DFT results

Cd<sub>3</sub>BeS<sub>4</sub> (I-42m) (uniaxially strained by -1% along [110]) was studied in rSCAN, where its calculated direct gap E<sub>g</sub>,dir equals 2.057 eV.
Within HSE06+D3(BJ), C11H7N (P21) (+1.5% biaxial strain in the (001) plane) is found to have a calculated direct gap E<sub>g</sub>,dir of 3.495 eV and a hole conductivity effective mass (directional harmonic mean) of 2.627 m₀.
trigonal MoTiW2Te8 (P3m1) was studied in mBEEF (remark: doubtful: the gap is so narrow that the bands may be crossed or inverted), where its calculated direct gap E<sub>g</sub>,dir equals 0.375 eV.
Within HSE06, Al<sub>4</sub>GaBP<sub>6</sub> (Cm) (uniaxially strained by +1% along [010]) is found to have a calculated direct gap E<sub>g</sub>,dir of 1.871 eV and a hole conductivity effective mass (directional harmonic mean) of 0.385 m₀.
Within HISS+SOC, C<sub>13</sub>H<sub>9</sub>BrN<sub>2</sub>O<sub>2</sub>S (P2<sub>1</sub>/c) is found to have a calculated direct gap E<sub>g</sub>,dir of 2.901 eV.
HfAgScS<sub>4</sub> (Imma) was studied in mTASK, where its calculated direct gap E<sub>g</sub>,dir equals 1.476 eV.
β-beryllia was studied in DD-RSH-CAM, where its calculated direct gap E<sub>g</sub>,dir equals 11.45 eV and its median optical excitation energy equals 18.76 eV. Measurements on BeO (P63mc) find a band gap of 10.6 eV.
Within r2SCAN0, Sr6CSeCl6 (P4/mmm) is found to have a calculated direct gap E<sub>g</sub>,dir of 0.629 eV.
Within M08-SO, Ga<sub>2</sub>S<sub>3</sub> (gallium sesquisulfide) (R-3m) (pressure: 1.5 GPa) is found to have a calculated direct gap E<sub>g</sub>,dir of 3.708 eV. In experiments on Ga2S3 (Cc) at ambient pressure, the band gap is 3.2 eV.
Within M06-SX, ZnSnMg<sub>2</sub>O<sub>4</sub> (P2/m) (pressure: 8 GPa) is found to have a calculated direct gap E<sub>g</sub>,dir of 2.152 eV.
Within r2SCANh, monoclinic Cu<sub>2</sub>SiS<sub>3</sub> (Cc) is found to have a calculated direct gap E<sub>g</sub>,dir of 2.426 eV. When it is measured, the band gap is 2.56 eV (powder).
As2S2Se (R-3m) was studied in r2SCAN, where its calculated direct gap E<sub>g</sub>,dir equals 1.016 eV.
Within DD-r2SCANH, ZnPbTe<sub>2</sub> (R3m) (-1% (0001) biaxial strain) is found to have a calculated direct gap E<sub>g</sub>,dir of 1.524 eV.
Within HSE06, GaIn<sub>6</sub>N<sub>7</sub> (R3) (uniaxially strained by +2.4% along [1-100], zero transverse strain) is found to have a calculated direct gap E<sub>g</sub>,dir of 0.600 eV.
Within rev-vdW-DF2, Al<sub>4</sub>Ga<sub>4</sub>Te<sub>3</sub>SeS<sub>4</sub> (P3m1) (uniaxially strained by -4.5% along [11-20], zero transverse strain) is found to have a calculated direct gap E<sub>g</sub>,dir of 0.331 eV.
Within r2SCAN+rVV10, HgPbS<sub>2</sub> (P2<sub>1</sub>/m) is found to have a calculated direct gap E<sub>g</sub>,dir of 0.990 eV.